PdF2-type nickel(II) fluoride (space group No. 205) (parallel spin configuration) was studied in hybrid DFT (HSE06), where its computed E_g equals 5.8 eV. Experimentally, NiF2 (P42/mnm) has a band gap of 9.0 eV.

Within hybrid DFT (HSE06), Sr4SSe3 (space group No. 65) is found to have a computed E_g of 3.1 eV.

Within HSE06+D3(BJ), CH3SiNO (space group No. 62) is found to have a computed E_g of 7.1 eV.

MgHgZn2Te4 (space group Amm2) (+1% biaxial strain in the (010) plane) was studied in DFT (r2SCAN), where its computed E_g equals 0.9 eV.

Within hybrid DFT (HSE06), rubidium yttrium thallium selenide (RbY2TlSe4) (space group No. 187) ((11-20) in-plane biaxial strain of +2%, no out-of-plane cell relaxation) is found to have a computed E_g of 2.6 eV.

scheelite LLF (I41/a starting geometry) was studied in HSE06@PBE, where its computed E_g equals 10.3 eV. Experiment gives it a band gap of 10.4 eV (scheelite, single crystal).

C6H7N3O3 (space group No. 14) ((001) in-plane biaxial strain of +1.6%, no out-of-plane cell relaxation) was studied in rVV10, where its computed E_g equals 3.0 eV.

cadmium zinc oxide (CdZn4O5) (space group No. 139) was studied in SCAN+rVV10, where its computed E_g equals 0.3 eV.

Within HSE12s, Al7P2AsSb4 (space group No. 160) is found to have a computed E_g of 1.0 eV.

Within DFT (r2SCAN), SrHfSb2O8 (space group P-3) (on the lattice of SrHfP2O8) is found to have a computed E_g of 2.7 eV.

Within GW (G0W0@r²SCAN), orthorhombic perovskite PZO (space group No. 55) (+2% (001) biaxial strain) is found to have a computed E_g of 3.8 eV.

Within r²SCANh, spinel titanium(IV) sulfide is found to have a computed E_g of 0.3 eV. Experimentally, TiS2 (P-3m1) has a band gap of 0.3 eV (give or take 0.1, an indirect gap, at an unstated temperature, by angle-resolved photoemission, on a nearly stoichiometric sample).

Within hybrid DFT (HSE06), intermetallic Nb2VNi (space group No. 40) is found to have a computed E_g of 0.0 eV.

Within DD-r²SCANH, barium aluminum oxide (Ba2Al2O5) (space group No. 123) (at 20 GPa) is found to have a computed E_g of 3.5 eV.

Within DD-r²SCANH, LiTaO3 (space group Pnma) (at 3 GPa) is found to have a computed E_g of 5.1 eV. In the lab, LiTaO3 (R3c) at ambient pressure shows a band gap of 4.7 eV.

Within DFT-PBEsol, Ti6CoNi (space group P-6m2) is found to have a computed E_g of 0.0 eV.

Within hybrid DFT (HSE06), Zn3PbHg2S6 (space group P1) (on the lattice of Zn3CdHg2S6) is found to have a computed E_g of 1.7 eV.

Within HISS, intermetallic CoPtAl2 (space group No. 146) is found to have a computed E_g of 0.0 eV.

Within hybrid DFT (HSE06), sodium gold copper selenide (Na2AuCuSe2) (space group No. 12) is found to have a computed E_g of 1.4 eV.

Within hybrid DFT (HSE06), BeCd3Se2Te2 (space group No. 25) is found to have a computed E_g of 1.6 eV.

Within r²SCAN+SOC, hafnium zirconium palladium germanide (Hf3ZrPd4Ge4) (space group No. 6) (+1% (001) biaxial strain) is found to have a computed E_g of 0.0 eV.

Within N12-SX, Sn3WTe2S2Se4 (space group No. 6) is found to have a computed E_g of 0.0 eV.

Within DFT (LDA), CaAg2GeS4 (space group No. 121) (under uniaxial strain of -1.5% in the [001] direction, other dimensions fixed) is found to have a computed E_g of 0.0 eV.

La2MnPd3P4 (space group P-4m2) was studied in HISS (remark: not the ground state), where its computed E_g equals 0.0 eV.

Within PBEsol+SOC, Hf5CrN6 (space group C2/m) (remark: not the ground state) is found to have a computed E_g of 0.0 eV.

ScOI (space group Pmmn) was studied in GW (G0W0@HSE06), where its computed E_g equals 4.8 eV.

Within hybrid DFT (HSE06), Ba2PH (space group No. 129) (lattice fixed to that of Ba2AsH) is found to have a computed E_g of 1.4 eV.

Within hybrid DFT (HSE06), sodium thallium niobium oxide (Na2TlNbO4) (space group No. 121) (+1% (110) biaxial strain) is found to have a computed E_g of 4.6 eV.

Within hybrid DFT (HSE06), In2ScB2N5 (space group No. 8) (lattice fixed to that of In2AlB2N5) is found to have a computed E_g of 2.6 eV.

K2NiF4-type rubidium tetrafluorozincate was studied in GW (G0W0@HSE06), where its computed E_g equals 8.7 eV.

Within r²SCANh, potassium manganese selenide (K2MnSe2) (space group No. 72) (remark: not the ground state) is found to have a computed E_g of 2.6 eV.

Within r²SCANh, LuS2 (space group P21/c) is found to have a computed E_g of 1.0 eV.